Compound & Space group & measured & Theory & Remark & Result \\
\hline
Au5BaIn2 & Pnma & - & DFT-r2SCAN & - & number of 5p electrons per barium atom in filled states 6.0; E_F-referenced center of mass of the occupied Ba 5p partial DOS -13.94 eV; number of 5d electrons per gold atom in filled states 9.7; E_F-referenced center of mass of the occupied Au 5d partial DOS -4.56 eV; number of 5s electrons per indium atom in filled states 1.4; E_F-referenced center of mass of the occupied In 5s partial DOS -5.97 eV \\
C6H4N2O7 & P2_1 & volume 9.60 Å³/atom (153 K, diffraction) & r2SCAN+rVV10 & - & mean atomic volume 9.2 A^3/atom \\
La2MgP2 & P4/mbm & - & DFT-r2SCAN & metallic, and in good metals electrons carry most of the heat & Pugh's ratio B/G 1.57; longitudinal wave velocity 5.11 km s⁻¹; speed of sound (transverse waves) 3.00 km s⁻¹; Debye sound velocity v_D 3.32 km s⁻¹; Debye temperature 341 K; glass limit of κ_lat 0.73 W/m·K \\
Ta2Nb3Ru3 & R3m & - & DFT-r2SCAN & - & Ta 5d partial density of states at the Fermi level per eV per Ta atom 0.31; Nb 4d partial density of states at the Fermi level per eV per Nb atom 0.36; Ru 4d partial density of states at the Fermi level per eV per Ru atom 0.29 \\
Ba5OS4 & I4 & - & r2SCAN+rVV10 & - & minimum Ba–O interatomic distance 2.55 Å; minimum Ba–S interatomic distance 3.10 Å \\
Pb3S8Sn4 & C2/m & - & r2SCAN+rVV10 & - & Pb 6s partial density of states at the Fermi level per eV per Pb atom 0.00; Pb 6p partial density of states at the Fermi level per eV per Pb atom 0.001; Sn 5s partial density of states at the Fermi level per eV per Sn atom 0.023; Sn 5p partial density of states at the Fermi level per eV per Sn atom 0.004; S 3p partial density of states at the Fermi level per eV per S atom 0.017 \\
BMoTi & Cmcm & - & DFT-r2SCAN & - & unscreened Drude plasma energy 5.08 eV; minimum principal-axis bare plasma energy ħω_p,min 3.14 eV; lowest plasmon energy 10.12 eV; solar absorptivity of the opaque material 41 %; luminous transmittance of a 10 nm thick film 17 %; width of the energy range where the principal components of Re ε differ in sign 0.00 eV \\
ordered Hg0.2Cd0.8Te & R3m & - & r2SCAN+rVV10 & - & avg. Bader charge (Hg) 0.18 e; avg. Bader charge (Cd) 0.61 e; avg. Bader charge (Te) -0.52 e \\